Cl in P2_1/c, at 1.5 GPa by HSE06+D3 (remark: without LO-TO splitting) => highest-frequency Γ mode without LO–TO splitting 550 cm-1; vs expt.: Cl (Cmce) at ambient pressure: highest zone-centre phonon 539 cm⁻¹ (Raman spectroscopy)